First-principles data

* SnCoFe [P6_3/mmc]: PBEsol+DMFT long-time d-shell moment in the paramagnet (maximum over sites) 2.128 Bohr magnetons, largest instantaneous d-shell moment m_inst 2.470 Bohr magnetons
* Cd3Zn3SSe5 [Cm]: MACE-MPA-0 (machine-learned potential) bulk modulus B 49 GPa
* In4Al2SbPAs4 [Cm]: hybrid DFT (HSE06) calculated band gap 0.97 eV
* PbSnSe2 [P4/mmm]: DFT (PBEsol) ΔH_f -0.49 eV/atom
* C3H20Cl2N2O5Pt [P-1], at 1 GPa: r2SCAN+D3(BJ) d_max from Pt to its first coordination shell 2.583 Å
* Sr4SiGeO8 [Cmmm]: DFT (PBEsol) (remark: doubtful) hole conductivity effective mass (directional harmonic mean) 1.324 m0
* Ni7Mo2 [C2/m]: DFT (r2SCAN) ρ_calc 9.697 g/cc, average nearest-neighbor distance 2.333 Å, length of lattice vector a 4.440 Å, unit-cell parameter b 8.015 Å, length of lattice vector c 6.210 Å, ∠(a, c) of the conventional cell 110.9 deg
* GaAlIn2Se4 [P1], under biaxial strain of +1.6% in the (010) plane, other dimensions fixed: DFT (r2SCAN) electron band mass 0.21 m0
* C7H3F2N [P2_1/m], at 1.5 gigapascals: PBEsol0 calculated band gap 5.06 eV
* CaBeAsH [P3m1], on the lattice of CaBePH: PBEsol+D3(BJ) hole conductivity effective mass (directional harmonic mean) 0.293 m0
* PbBa2Te3 [P-3m1], +2% (0001) biaxial strain: DFT (PBEsol) V/N 39.6 A^3/atom
* NaRuO3 [P21/m]: DFT (r2SCAN) V/N 11.8 A^3/atom
* PbGe14Si [P3m1]: DFT (r2SCAN) V/N 23.7 A^3/atom
* Zn2HgMg3S6 [P1], P1 ordering, 50% unlike pairs: evGW@r2SCAN calculated band gap 3.89 eV
* Ba2CN2Cl2 [C2/m], at the lattice parameters of Eu2CN2Cl2: optB86b-vdW+U+SOC hole conductivity effective mass (directional harmonic mean) 2.579 m0
* Ga5In2PSb6 [R3m]: DFT (r2SCAN) V/N 29.4 A^3/atom
* V4TaIr5 [P4/mmm]: TM density of electronic states g(E) within roughly 0.2 eV on either side of the Fermi level 1.049 states/eV per atom
* Pt4LaBa [F-43m]: DFT (r2SCAN) density of electronic states g(E) within roughly 0.2 eV on either side of the Fermi level 0.656 states/eV per atom, polycrystalline shear modulus in the Voigt-Reuss-Hill approximation 45.16 GPa, isotropic Young's modulus in the Voigt–Reuss–Hill (VRH) scheme 122.0 GPa, elastic modulus C11 186.9 GPa, elastic modulus C12 110.5 GPa, elastic modulus C44 50.50 GPa
* nickel orthosilicate spinel, -0.5% [111] uniaxial strain: mBJ hole conductivity effective mass (directional harmonic mean) 1.608 m0, maximum atom-resolved spin moment 1.781 Bohr magnetons [measured: unstrained Ni2SiO4 (Pnma): ordered moment 2.08 μB (for Ni, 2 K, neutron powder diffraction)]
* In2TeS [P4/mmm]: DFT (LDA) calculated band gap 0.00 eV
* Cu2LaSrGe12 [I4/mmm], under biaxial strain of +1% in the (100) plane, other dimensions fixed: DFT (PBEsol) density of electronic states g(E) within roughly 0.4 eV on either side of the Fermi level 0.452 states/eV per atom, total energy per atom referenced to zero strain 1.398 meV per atom, mean in-plane stress σ_∥ (positive = tensile) 1.221 GPa
* InBa [Cmcm]: DFT (PBEsol) ρ_calc 5.538 g/cc, average nearest-neighbor distance 3.332 Å, length of lattice vector a 4.286 Å, unit-cell parameter b 13.72 Å, length of lattice vector c 5.142 Å, shortest distance between indium and a neighbouring atom 3.122 Å
* Ni2Pt3Ti5Ge5 [C2], at 15 gigapascals: HSE12 calculated smallest valence-to-conduction band gap at the same k-point 1.454 eV
* Hg7CdS6Se2 [P3m1]: Stillinger-Weber (force field) bulk modulus B 63 GPa